Computed values

double perovskite Sr₂NiTeO₆ [C2/m, No. 12] by r2SCAN → cell volume per atom 12.4 Å³/atom; vs observed: volume = 12.33 Å³/atom (diffraction)